DFT results

Q: What does GGA-PBEsol give for chalcopyrite beryllium silicon nitride (remark: without LO-TO splitting)?
A: The highest phonon wavenumber at q = 0 (without LO–TO splitting) is 884 cm-1.

Q: What does PET-OMAD-S+D3(BJ) (machine-learned potential) give for MoSSe (P-6m2) (+3% biaxial strain in the (0001) plane, other dimensions held)?
A: The energy relative to the unstrained structure is 25.36 meV per atom and the direction-averaged in-plane stress σ_ip (positive for tension) is 7.312 GPa.

Q: What does r²SCAN give for WAs (P6₃mc, No. 186)?
A: The N(E) within ~0.2 eV of E_F is 0.893 states/eV per atom and the mean carrier speed at the Fermi energy is 3.686 10⁵ m/s.

Q: What does vdW-DF-cx give for RuCo₃ (R3̄m, No. 166)?
A: The N(E) within ~0.2 eV of E_F is 1.347 states/eV per atom, the mean carrier speed at the Fermi energy is 3.108 10⁵ m/s, the spin polarization ratio near the Fermi energy is -32.68 % and the largest local spin magnetic moment μ_spin is 1.555 μ_B.

Task: estimate the GGA-PBE result for stannite-type copper zinc tin sulphide (biaxial ε_∥ = +2.4%, (100) plane).
Answer: c-axis lattice parameter 11.22 angstrom, theoretical density 4.383 g/cm3, average nearest-neighbor distance 2.357 angstrom, shortest Cu–neighbor distance in the first coordination shell 2.330 angstrom and first-shell Cu bond distance (max.) 2.335 angstrom
When unstrained Cu2ZnSnS4 (I-42m) is measured, a = 5.434, c = 10.856 Å (single crystal, single-crystal diffraction). When unstrained Cu2ZnSnS4 (kesterite, I-42m) is measured, the density is 4.54 g/cm³ (powder, measured density, not X-ray, direct density measurement).

Task: estimate the MACE-MPA-0 (machine-learned potential) result for InGaAl₂Sb₄ (P3m1, No. 156) (ordered P3m1 structure with 10% unlike-atom pairs).
Answer: energy relative to the P3m1 ordering with 20% unlike pairs 0.454 meV per atom

Task: estimate the GGA-PBE result for W₄MoN₅ (Amm2, No. 38).
Answer: N(E) within ~0.2 eV of E_F 0.534 states/eV per atom

Q: What does r²SCAN give for Tl₂CoP₂O₇ (P4̄2₁m, No. 113)?
A: The net spin moment is 0.00 μ_B/atom.